{"compound": "Mg4 N4 V1", "space_group": "P-43m", "system": "+2.4% biaxial strain in the (110) plane", "method": "DFT-LDA", "mean density of states in a window of roughly ±0.2 eV centred on E_F [states/eV per atom]": 0.374, "electron spin polarization in an energy window around E_F [%]": 96.25, "largest local spin magnetic moment μ_spin [μB]": 0.924}
{"compound": "rock-salt InN", "method": "DFT-LDA", "remark": "without LO-TO splitting", "highest Γ-point phonon frequency [1/cm]": 278, "expt.": "InN (F-43m): highest zone-centre phonon = 457 cm⁻¹ (film, Raman scattering)"}
{"compound": "Nb1 S5 Se1 Sn2", "space_group": "P3m1", "method": "PET-OMAD-S (machine-learned potential)", "remark": "doubtful: it includes the strain energy of another functional's geometry", "E_f [eV/atom]": -0.59}
{"compound": "S4 Sn1 Zr1", "space_group": "P-4m2", "method": "SevenNet-l3i5 (machine-learned potential)", "mean atomic volume [Å^3/atom]": 21.9}
{"compound": "ordered Hf₀.₂₅Zr₀.₇₅N", "space_group": "P-6m2", "method": "r2SCAN meta-GGA", "mean density of states in a window of roughly ±0.4 eV centred on E_F [states/eV per atom]": 0.248, "configurational energy relative to the ordered P-3m1 structure containing 25% unlike pairs [meV/atom]": 0.030}
{"compound": "Al1 B1 In1 N3", "space_group": "P3m1", "method": "DFT (PBE)", "calculated E_g [eV]": 0.96}
{"compound": "AgBiO2", "space_group": "P4mm", "method": "DFT-LDA", "cell length a [Å]": 3.995, "c [Å]": 3.603, "ρ_calc [g/cm^3]": 10.07, "average nearest-neighbor distance [Å]": 2.256, "minimum Bi–neighbor distance d_min [Å]": 2.249}
{"compound": "Hg3 S1 Te2", "space_group": "P3m1", "system": "+1.5% uniaxial strain along [0001]", "method": "PET-OMAD-S (machine-learned potential)", "remark": "without LO-TO splitting", "highest Γ-point phonon frequency [1/cm]": 235}
{"compound": "V2RhMoO8", "space_group": "C2/m", "method": "PBE+U", "cell length a [Å]": 9.464, "lattice parameter b [Å]": 8.823, "c [Å]": 7.905, "cell angle beta (conventional cell) [deg]": 115.3}
{"compound": "fluorite-type CoSi₂", "space_group": "Fm-3m", "method": "r2SCAN meta-GGA", "mean atomic volume [Å^3/atom]": 12.5, "expt.": "volume = 12.87 Å³/atom (diffraction)"}
{"compound": "ordered In₀.₇₅Al₀.₂₅P", "space_group": "Cm", "method": "HSE06@PBE", "calculated direct band gap [eV]": 1.807, "expt.": "In0.75Al0.25P (alloy, P63mc): band gap = 2.05 eV (nanostructure, 300 K, cathodoluminescence)"}
{"compound": "B3 AlP", "system": "at 1.5 GPa", "method": "DFT (PBEsol)", "static relative permittivity": 10.4, "expt.": "AlP (F-43m) at ambient pressure: static permittivity = 9.8 (compilation)"}
{"compound": "Pt", "space_group": "Fm-3m", "method": "DFT (PBEsol)", "mean atomic volume [Å^3/atom]": 15.0, "expt.": "volume = 15.08 Å³/atom (diffraction)"}
{"compound": "C2 N3 Zr5", "space_group": "R-3m", "system": "-2.25% biaxial strain in the (0001) plane", "method": "DFT (PBE)", "mean atomic volume [Å^3/atom]": 12.1}
{"compound": "Ag1 Br6 Cs2 In1", "space_group": "P4/mmm", "method": "DFT (PBEsol)", "mean atomic volume [Å^3/atom]": 32.9}
{"compound": "Cr3 N7 Ti4", "space_group": "C2/m", "method": "DFT (PBEsol)", "avg. NN distance at the Ti site (6 neighbors) [Å]": 2.082}
{"compound": "In2PAs", "space_group": "R3m", "system": "+1.2% biaxial strain in the (11-20) plane", "method": "DFT (PBE)", "E_strained − E_unstrained [meV/atom]": 2.541, "avg. in-plane stress (+ = tension) [GPa]": 1.237}
{"compound": "2H delafossite CuGaO₂", "method": "r2SCAN meta-GGA", "mean atomic volume [Å^3/atom]": 10.9, "expt.": "CuGaO2 (R-3m): volume = 11.32 Å³/atom (diffraction)"}
{"compound": "Al1 Cu1 O2", "space_group": "P3m1", "system": "at 4 GPa", "method": "r2SCAN meta-GGA", "calculated E_g [eV]": 0.00}
{"compound": "S2 Se1", "space_group": "C2", "system": "at 1 GPa", "method": "GW (G0W0@PBE)", "calculated E_g [eV]": 1.91}
{"compound": "W4SSe7", "space_group": "P3m1", "system": "-2% uniaxial strain along [11-20]", "method": "GFN1-xTB (tight binding)", "remark": "doubtful", "directionally averaged hole effective mass (harmonic mean) [m0]": 0.988}
{"compound": "ferroelectric LiNbO₃", "space_group": "R3c", "system": "-0.5% uniaxial strain along [11-20]", "method": "DFT (PBE)", "lowest optical phonon frequency at Γ (imaginary shown as negative) [1/cm]": 143.3}
{"compound": "As1 Ca3 O8 P1", "space_group": "R3m", "system": "+1% uniaxial strain along [11-20]", "method": "DFT (PBEsol)", "mean atomic volume [Å^3/atom]": 12.0}
{"compound": "ZrSi3O8", "space_group": "Immm", "method": "SevenNet-0 (machine-learned potential)", "mean atomic volume [Å^3/atom]": 9.3}
{"compound": "C1 Si1 Ta1 Ti1", "space_group": "R3m", "method": "SCAN", "mean density of states in a window of roughly ±0.2 eV centred on E_F [states/eV per atom]": 0.553, "avg. Fermi velocity v_F [10⁵ m/s]": 4.628}
{"compound": "Ag3 Ta1", "space_group": "Pm-3m", "method": "DFT-LDA", "mean density of states in a window of roughly ±0.2 eV centred on E_F [states/eV per atom]": 1.761, "avg. Fermi velocity v_F [10⁵ m/s]": 2.210}
{"compound": "ordered MnTe₀.₅Se₀.₅", "space_group": "P3m1", "method": "DFT (PBEsol)", "remark": "doubtful", "E_f [eV/atom]": 0.00}
{"compound": "orthorhombic PtSi", "space_group": "Pnma", "method": "DFT (PBE)", "E_f [eV/atom]": -0.67, "expt.": "formation enthalpy = -120 kJ/mol (298.15 K)"}
{"compound": "Cu3 Mg1 O4", "space_group": "Pm", "method": "SevenNet-l3i5 (machine-learned potential)", "remark": "without LO-TO splitting", "highest Γ-point phonon frequency [1/cm]": 523}
{"compound": "Cd1 O6 Sc2 Sn1", "space_group": "P-6m2", "system": "at 9 GPa", "method": "r2SCAN meta-GGA", "volume change [%]": -5.771}
{"compound": "Li4Cl3Br", "space_group": "C2/m", "method": "PBEsol+D3(BJ)", "m_e* [m0]": 0.44}
{"compound": "Ni2 V1", "space_group": "I4/mmm", "method": "DFT (PBE)", "elastic stiffness constant C44 [GPa]": 95.43}